According to PBEsol, Y2TiMoO8 (I-4) has a volume per atom of 11.9 Å3/atom.
At the HSE06 level, Nb4Au (C2/m) shows a volume per atom of 17.6 Å3/atom.
At the BEEF-vdW level, BaSrGa4S4Se4 (C222) (at 4 GPa) shows a volume per atom of 24.9 Å3/atom.
At the r²SCAN+rVV10+SOC level, InTl₃P₂Sb₂ (C2) shows a volume per atom of 30.8 Å3/atom.
According to LDA, NaCsPH (P3m1) has a volume per atom of 24.7 Å3/atom.
At the SevenNet-l3i5 (machine-learned potential) level, CuCdSi (F-43m) shows a volume per atom of 18.2 Å3/atom.
According to vdW-DF-cx, NiO₂ (P6₃mc) (+0.75% equibiaxial strain in (0001)) (remark: doubtful: it relaxed to a cell whose proportions differ from the given one's by over 8%) has a volume per atom of 9.6 Å3/atom.
According to SCAN, SnCdPbMgTe₄ (P2/m) has a volume per atom of 30.2 Å3/atom.
According to r2SCAN, AgAu (Pmma) has a volume per atom of 17.4 Å3/atom.
At the PBEsol level, B₂Al₂PAs₃ (Cm) shows a volume per atom of 17.5 Å3/atom.
At the GAM level, AlCuPdIr (F-43m) shows a volume per atom of 13.8 Å3/atom.
According to MACE-MPA-0 (machine-learned potential), Bi₂ScYO₈ (P2) has a volume per atom of 14.0 Å3/atom.
According to GFN1-xTB (tight binding), AlGa₃N₄ (P3m1) (-2.4% equibiaxial strain in (0001)) has a volume per atom of 12.4 Å3/atom.
According to PBEsol, Ba2ZnSbO6 (Fm-3m) has a volume per atom of 13.5 Å3/atom.
In the lab, CdSe (P63mc) shows a volume of 28.05 Å³/atom (diffraction). According to Stillinger-Weber (force field), CdSe (P6₂22) has a volume per atom of 26.7 Å3/atom.
According to PBEsol, Zr₂Te (P6₃/mmc) has a volume per atom of 23.6 Å3/atom.
According to r2SCAN, Mg3ZnSe4 (R-3m) (at 10 GPa) has a volume per atom of 17.9 Å3/atom.
At the r²SCAN+rVV10 level, Zr₆CO₅ (P4/mmm) shows a volume per atom of 12.9 Å3/atom.
According to rMS-RPBEl, CdGeIn₄O₈ (R3m) has a volume per atom of 14.4 Å3/atom.
In the lab, BeSiN2 (Pna21) at ambient pressure shows a volume of 8.36 Å³/atom (diffraction). According to PET-OMat-S (machine-learned potential), chalcopyrite BeSiN2 (I-42d) (at 10 GPa) has a volume per atom of 8.1 Å3/atom.
According to HSE06, AlNbTiN (P-6m2) has a volume per atom of 13.4 Å3/atom.
When PbS (Fm-3m) is measured, the volume is 26.06 Å³/atom (250 K, diffraction). At the AFQMC level, galena (PbS) (Fm-3m) shows a volume per atom of 25.9 Å3/atom.
Measurements on ZnCu2GeSe4 (I-42m) find a volume of 21.73 Å³/atom (diffraction). At the HSE06 level, stannite-type ZnCu₂GeSe₄ shows a volume per atom of 22.1 Å3/atom.
At the WC level, Pt₂HfCa (P4/mmm) shows a volume per atom of 19.7 Å3/atom.